Computed values

| crystal | symmetry | case | functional | remark | calculated smallest direct gap [eV] | experimental value |
|---|---|---|---|---|---|---|
| ordered Cs0.25K0.75Cl | Cmmm, No. 65 | ε_biax = +3% in the (010) plane | r2SCAN+D4 | - | 5.459 | - |
| BiTaNa2O6 | R3, No. 146 | ε_biax = +0.8% in the (10-10) plane | GGA-PBEsol | - | 1.606 | - |
| zinc-blende beryllium selenide | - | - | GGA-PBEsol | - | 4.261 | smallest direct gap 5.5 eV (zincblende, direct gap at zone centre) |
| IrCsTe2 | R-3m, No. 166 | under uniaxial strain of +2.25% in the [0001] direction | WC | - | 0.921 | - |
| ordered SnS1.5Se0.25Te0.25 | R3m, No. 160 | - | HSE | - | 1.013 | - |
| magnesium germanium diarsenide | I-42d, No. 122 | external pressure of 1.5 GPa | HSE | - | 1.651 | - |
| WAlLaO6 | P312, No. 149 | - | mBEEF | - | 3.486 | - |
| ScAl2CNO | R-3m | +1.5% uniaxial strain along [11-20] | GGA-PBEsol | - | 0.785 | - |
| Cu2BeSiS4 | I-42m, No. 121 | - | HSE | - | 2.937 | - |
| gallium orthoniobate | C2/m, No. 12 | - | vdW-DF-cx | - | 3.770 | - |
| ordered In0.5Al0.5P | P-4m2, No. 115 | (001) in-plane biaxial strain of +3%, no out-of-plane cell relaxation | HSE | - | 2.201 | In0.5Al0.5P (alloy, F-43m): smallest direct gap 2.69 eV (film, 5 K) |
| Ba3SSe2 | Immm, No. 71 | at the lattice parameters of Sr3SSe2 | HSE | - | 2.474 | - |
| Sc2SrS4 | I422, No. 97 | - | GGA-PBEsol | - | 1.579 | - |
| Sn2PbMgTe4 | P2/m, No. 10 | - | r²SCAN | doubtful: the gap is so narrow that the bands may be crossed or inverted | 0.562 | - |
| YTeBr | P4/nmm | - | HSE | - | 1.393 | - |
| orthorhombic tin(II) sulfide | Pnma, No. 62 | ε_biax = +2% in the (100) plane | WC | - | 1.229 | unstrained SnS (orthorhombic puckered-layer (Pmcn), Pnma): smallest direct gap 1.28 eV (300 K, polarized reflection/transmission) |